PET-OMat-S (machine-learned potential) run on InGa3As3N (Pm) finished: atomic volume = 21.5 Å3/atom
SevenNet-0 (machine-learned potential) run on Cu2CoBr4 (I-42m) finished: Hill-averaged shear modulus GH = 7.94 GPa, VRH Young's modulus = 21.26 GPa, elastic constant C11 = 26.31 GPa, elastic constant C12 = 17.45 GPa, elastic constant C13 = 20.38 GPa, elastic constant C33 = 31.14 GPa
r²SCAN+D3(BJ) run on titanite-type CaGe2O5 (C2/c) finished: minimum optical phonon frequency ω_min at the Γ point (imaginary modes negative) = 80.68 1/cm, one-third of the trace of the high-frequency dielectric tensor = 3.534, direction-averaged n(0) = 1.880
DFT (PBEsol) run on Ca3AgIn2 (P4/mmm) finished: orientationally averaged unscreened plasma frequency = 5.732 eV, bare in-plane plasma frequency ωp,ab = 5.833 eV, unscreened plasma frequency along c = 5.525 eV, ρ0λ averaged over transport directions = 12.59 10⁻¹⁶ Ω m², resistivity–mean free path product in the basal plane = 12.09 10⁻¹⁶ Ω m², ρλ figure of merit for c-axis transport = 13.71 10⁻¹⁶ Ω m²
DFT (r2SCAN) run on ZrVNb2N4 (P3m1) finished: mass per unit volume = 7.622 g/cc, average nearest-neighbour interatomic distance = 2.169 Å, lattice parameter along the a axis = 2.973 Å, lattice parameter c = 10.93 Å, average of the 6 shortest interatomic distances from the V site = 2.121 Å
PET-OMat-S (machine-learned potential) run on Mn4Pd4BiSb3 (P-43m) finished: Hill-averaged shear modulus GH = 30.12 GPa, VRH Young's modulus = 81.36 GPa, elastic constant C11 = 119.5 GPa, elastic constant C12 = 76.26 GPa, elastic constant C44 = 37.59 GPa, ν_VRH = 0.350
DFT (r2SCAN) run on scheelite-type ScVO4 (I41/a) finished: atomic volume = 10.4 Å3/atom [observed: ScVO4 (I41/amd): volume 11.72 Å³/atom (diffraction)]
rSCAN run on ZnZrIrNi (F-43m), same cell size and shape as MgZrIrNi finished: electronic density of states near the Fermi level (within about 0.2 eV) = 0.622 states/eV per atom, Fermi-surface average of vF = 4.267 10⁵ m/s
DFT (r2SCAN) run on AgAuO2 (Cmcm) (remark: doubtful: it relaxed to a cell whose proportions differ from the given one's by over 8%) finished: atomic volume = 15.0 Å3/atom
DFT (r2SCAN) run on Cu3Al5 (P-6m2), same cell size and shape as Ag3Al5 finished: average nearest-neighbour interatomic distance = 2.712 Å, average of the 12 shortest interatomic distances from the Cu site = 2.787 Å
PET-OMAD-S (machine-learned potential) run on Ba2AuAs (R-3m) finished: bulk modulus B0 = 25 GPa
rVV10 run on C3BrN (P21/m), 2 GPa finished: atomic volume = 16.2 Å3/atom
LMBJ run on HgZn2Te3 (C2221) finished: electron effective mass = 0.13 m0
DFT (PBEsol) run on Zn2BiSbO6 (R-3) finished: electron effective mass = 0.33 m0
PET-OMAD-S (machine-learned potential) run on InGa6As5Sb2 (Imm2), (001)-plane biaxial strain: +2%, cell clamped out of plane finished: minimum optical phonon frequency ω_min at the Γ point (imaginary modes negative) = 36.41 1/cm
DFT (PBEsol) run on YAgS2 (P2/m) finished: electron effective mass = 0.57 m0